| Crystal | Space group | Case | Functional | Remark | Result | measured |
|---|---|---|---|---|---|---|
| lutetium tantalum niobium oxide Lu2TaNbO8 | #3 | under uniaxial strain of -2.25% in the [100] direction | PBE | - | theoretical minimum direct band gap 3.895 eV | - |
| rubidium lanthanum sulfide RbLaS2 | #166 | (10-10) in-plane biaxial strain of -2.4% | PBEsol | - | static relative permittivity 12.1 | - |
| ordered InP0.5Sb0.5 | #156 | pressure: 3 GPa | PBE | - | density of states N(E) averaged over approximately EF ± 0.2 eV 0.059 states/eV per atom | - |
| NbMoCo6 | P-6m2 | -2.25% uniaxial strain along [0001] | LDA (VWN) | doubtful | magnetic moment per atom 0.00 μ_B/atom | - |
| Pt2Mo-type VNi2 | Immm | +2% uniaxial strain along [100] | r2SCAN | - | lowest optical phonon frequency at Γ (imaginary shown as negative) 193.5 1/cm | - |
| diplatinum silicide | #139 | +3.6% strain along the [100] axis, no transverse cell relaxation | PBEsol | - | density of states N(E) averaged over approximately EF ± 0.2 eV 0.290 states/eV per atom; average electron speed at the Fermi level 9.186 10⁵ m/s; longitudinal stress in uniaxial tension (+) or compression (−) 10.52 GPa | - |
| barium tin titanium oxide Ba3SnTi2O9 | #123 | under uniaxial strain of +0.8% in the [001] direction | PBE | - | ⟨ε⊥⟩ -0.207 % | - |
| scandium indium aluminum nitride ScInAlN3 | #156 | shear strain of +1.8% between the [1-100] and [0001] directions | PBE | - | CBM effective mass 0.48 m_0 | - |
| 6H-SiC | P63mc | at 12 GPa, started as P63mc (form 2) | PBEsol | - | volume per atom 9.8 Å3/atom | SiC (6-layer polytype, P63mc) at ambient pressure: volume 10.36 Å³/atom (diffraction) |
| mercury iron aluminum selenide HgFeAl4Se8 | #216 | - | r2SCAN+rVV10 | - | magnetic moment per atom 0.29 μ_B/atom | - |
| Mg2AsBr | #160 | - | PBE+D3(BJ) | - | formation energy -0.75 eV per atom | - |
| cobalt nickel boride CoNi2B3 | #12 | - | r2SCAN | - | volume per atom 7.8 Å3/atom | - |
| Sn3S2Se | #164 | - | LDA | - | elastic stiffness constant C44 54.86 GPa; Voigt-Reuss-Hill Poisson ratio ν_VRH 0.279; vL (polycrystal) 4.333 km s⁻¹; vt (polycrystal) 2.400 km s⁻¹; elastic Debye temperature θD 274.1 K | - |
| potassium sodium nickel fluoride KNa2Ni2F7 | #139 | - | PBE+U | - | largest single-site spin moment (m_max) 1.820 μB | - |
| ordered Ge0.75Si1.25C | #6 | pressure: 5 GPa | PBE | - | volume per atom 13.2 Å3/atom | - |
| copper(II) oxide | #131 | - | PBEsol | - | volume per atom 10.7 Å3/atom | CuO (C2/c): volume 10.13 Å³/atom (diffraction) |
| NaLiTaNbO6 | #146 | (0001) in-plane biaxial strain of +1.2% | PBE | - | lattice constant a 5.453 Å; length of lattice vector c 13.85 Å; crystallographic density Dx 5.584 g/cm3; ⟨dNN⟩ 1.989 Å; shortest bond length from Li to its first coordination sphere 2.228 Å; d_max from Li to its first coordination shell 2.311 Å | - |
| Na4BN2Cl | #123 | - | PBEsol | - | lowest optical phonon frequency at Γ (imaginary shown as negative) 90.13 1/cm | - |
| Ruddlesden-Popper Sr2TiO4 | I4/mmm | -2% biaxial strain in the (110) plane | LAK | doubtful | directionally averaged hole effective mass (harmonic mean) 1.560 m_0 | - |
| AlB7P8 | #25 | - | PET-MAD-S 1.6+D3(BJ) (machine-learned potential) | without LO-TO splitting | highest Γ-point phonon frequency 1044 1/cm | - |
| manganese(II) telluride | #194 | - | r2SCAN | - | theoretical energy band gap 0.23 eV | band gap 1.3 eV (approximate) |
| C15 ScAl2 | - | (001) in-plane biaxial strain of +4.5% | PET-OMat-S (machine-learned potential) | - | lowest optical phonon frequency at Γ (imaginary shown as negative) 135.4 1/cm | - |
| WMoO6 | Amm2 | - | revPBE | - | volume per atom 14.8 Å3/atom | - |
| Fe-Co-Pt compound FeCoPt | #107 | at the lattice parameters of FeCoNi | WC | - | magnetic moment per atom 0.77 μ_B/atom | - |